DFT results

When Zr3N4 (P63/m) is calculated with DFT (r2SCAN), the formation energy is -1.6 eV per atom.

When Ti4RbO3N2 (#166) is calculated with r2SCAN+rVV10, the formation energy is -2.4 eV per atom.

When LaMoO5 (P-1) is calculated with r2SCAN+U, the formation energy is -2.6 eV per atom.

We ran r2SCAN+rVV10 on Bi7Pt2Ba3 (#10) and found that its formation energy is -0.7 eV per atom.

When 2H-MoTe2 (#194) is calculated with r2SCANh, the formation energy is -0.3 eV per atom. Experiment gives MoTe2 (P21/m) a formation enthalpy of -84 kJ/mol (powder, 298.15 K, quoted from O'Hare and Hope).

We ran DFT (r2SCAN) on Zr12Si8SeS3 (#25) and found that its formation energy is -1.2 eV per atom.

We ran DFT (r2SCAN) on Ti2GeO6 (P-1) and found that its formation energy is -2.8 eV per atom.

When Ga4SeS3 (#194) is calculated with r2SCAN+rVV10, the formation energy is -0.7 eV per atom.

We ran DFT (r2SCAN) on wurtzite BeSe (#186) and found that its formation energy is -0.9 eV per atom.

We ran r2SCAN+rVV10 on LiLu2AgTe4 (P-4) and found that its formation energy is -1.2 eV per atom.

We ran r2SCAN+rVV10 on BiPt2Sb (#51) and found that its formation energy is -0.3 eV per atom.

We ran optB86b-vdW on Nb2Sn2Se4Cl3 (#146) and found that its formation energy is -0.9 eV per atom.

We ran DFT (r2SCAN) on AuCu3-type In3Y (#221) and found that its formation energy is -0.5 eV per atom.

When KNaPtCuSn2 (P21/c) is calculated with DFT (r2SCAN), the formation energy is -0.2 eV per atom.

We ran r2SCAN+rVV10 on Ba5In2Ga2Sn4Br2 (R-3m) and found that its formation energy is -1.0 eV per atom.

When Cd26AgSe26At (#160) is calculated with HSEsol, the formation energy is -0.7 eV per atom.

We ran hybrid DFT (HSE06) on λ-Ta2O5 (Pbam) and found that its formation energy is -2.9 eV per atom. As measured, Ta2O5 (phase not stated) has a formation enthalpy of -2100 kJ/mol (298 K).

When InRh2Th (#194) is calculated with DFT (r2SCAN), the formation energy is -0.8 eV per atom.

We ran DFT (r2SCAN) on half-Heusler PdYSb (#216) and found that its formation energy is -1.2 eV per atom.

When PtPd2Co2 (#63) is calculated with DFT (r2SCAN), the formation energy is -0.1 eV per atom.

When LuBi2Cu3O3Se3 (Pmmn) is calculated with DFT (r2SCAN), the formation energy is -1.2 eV per atom.

We ran r2SCANh on Ga15Al16Ge2As31 (R3m) (no spin) and found that its formation energy is -0.5 eV per atom.

When Hf7B10N2 (#164) is calculated with DFT (r2SCAN), the formation energy is -1.2 eV per atom.

We ran r2SCAN+rVV10 on HfLaAsS2 (#62) and found that its formation energy is -1.9 eV per atom.

When CsSc3Th2S6 (R-3m) is calculated with DFT (r2SCAN), the formation energy is -2.0 eV per atom.

We ran r2SCAN+D4 on BiSbO3 (Pnma) and found that its formation energy is -1.4 eV per atom.

When SiSe2 (#137) is calculated with DFT (r2SCAN), the formation energy is -0.5 eV per atom. As measured, SiSe2 (phase not stated) has a formation enthalpy of -0.6136 eV/atom (single crystal, 298.15 K, fluorine combustion calorimetry).

We ran hybrid DFT (HSE06) on Ti3Y2O7S2 (#36) and found that its formation energy is -3.1 eV per atom.

We ran DFT (r2SCAN) on Ta7N9 (#150) and found that its formation energy is -1.1 eV per atom.

We ran hybrid DFT (HSE06) on LiAg24Ca7F48 (Cm) and found that its formation energy is -1.9 eV per atom.

We ran DFT (r2SCAN) on Be2La2O5 (#15) and found that its formation energy is -3.4 eV per atom.

When V12O13 (#148) is calculated with DFT (r2SCAN), the formation energy is -2.3 eV per atom.